How well do first-principles methods describe Er2V2O7 (Fd-3m)?

Lattice constant a. Calculations give 10.06 Å with PBE+U. Measurements give 9.992 Å (X-ray diffraction).